DFT results

ZrGe [Fm-3m, No. 225] was studied in a learned potential, on a structure that the potential relaxed and DFT didn't, where its volume by a learned potential, on a structure that it relaxed and DFT didn't equals 20.05 Å³ per atom, its formation energy by a learned potential, on a structure that it relaxed and DFT didn't equals -0.786 eV per atom and its energy above rivals by a learned potential, on a structure that it relaxed and DFT didn't equals 82 meV per atom.

Within a learned potential, on a structure that the potential relaxed and DFT didn't, Nb4CrIn3Bi8O28 [P2/m, No. 10] is found to have a volume by a learned potential, on a structure that it relaxed and DFT didn't of 13.44 Å³ per atom, a formation energy by a learned potential, on a structure that it relaxed and DFT didn't of -1.896 eV per atom and an energy above rivals by a learned potential, on a structure that it relaxed and DFT didn't of 55 meV per atom.

Within a learned potential, on a structure that the potential relaxed and DFT didn't, HfO [Fm-3m, No. 225] is found to have a volume by a learned potential, on a structure that it relaxed and DFT didn't of 11.58 Å³ per atom, a formation energy by a learned potential, on a structure that it relaxed and DFT didn't of -2.248 eV per atom and an energy above rivals by a learned potential, on a structure that it relaxed and DFT didn't of 699 meV per atom.

Ru18Sc26Li9 [Cm, No. 8] was studied in a learned potential, on a structure that the potential relaxed and DFT didn't, where its volume by a learned potential, on a structure that it relaxed and DFT didn't equals 18.42 Å³ per atom, its formation energy by a learned potential, on a structure that it relaxed and DFT didn't equals -0.376 eV per atom and its energy above rivals by a learned potential, on a structure that it relaxed and DFT didn't equals 70 meV per atom.

Within a learned potential, on a structure that the potential relaxed and DFT didn't, ZrP [Fm-3m] is found to have a volume by a learned potential, on a structure that it relaxed and DFT didn't of 18.08 Å³ per atom, a formation energy by a learned potential, on a structure that it relaxed and DFT didn't of -1.490 eV per atom and an energy above rivals by a learned potential, on a structure that it relaxed and DFT didn't of 37 meV per atom. In the lab, ZrP (Fm-3m) shows a volume of 18.30 Å³/atom (diffraction).

Hg9Ru9Sc17 [Cm, No. 8] was studied in a learned potential, on a structure that the potential relaxed and DFT didn't, where its volume by a learned potential, on a structure that it relaxed and DFT didn't equals 18.80 Å³ per atom, its formation energy by a learned potential, on a structure that it relaxed and DFT didn't equals -0.580 eV per atom and its energy above rivals by a learned potential, on a structure that it relaxed and DFT didn't equals 48 meV per atom.

Zr4BiSr22NaO32 [Amm2, No. 38] was studied in a learned potential, on a structure that the potential relaxed and DFT didn't, where its volume by a learned potential, on a structure that it relaxed and DFT didn't equals 17.08 Å³ per atom, its formation energy by a learned potential, on a structure that it relaxed and DFT didn't equals -3.133 eV per atom and its energy above rivals by a learned potential, on a structure that it relaxed and DFT didn't equals 39 meV per atom.